As measured, CaSiN2 (Pbca) has an optical gap of 4.5 eV (at an unstated temperature, by diffuse reflectance). HSE gives CaSiN2 (P4_12_12) a theoretical direct band gap of 4.45 eV.
r²SCAN predicts that Pa2Rh6B (protactinium rhodium boride) (P4/mmm) has a formation enthalpy of -0.92 eV per atom.
r²SCAN+rVV10 gives CuCl (copper chloride) (Pnnm) a magnetic moment per atom of 0.00 μB per atom.
r²SCAN predicts that V2Be3As (P63/mmc) has a volumetric mass density of 5.40 g/cm³, an E_coh of 4.24 eV per atom and a N(EF) of 0.37 per eV per atom.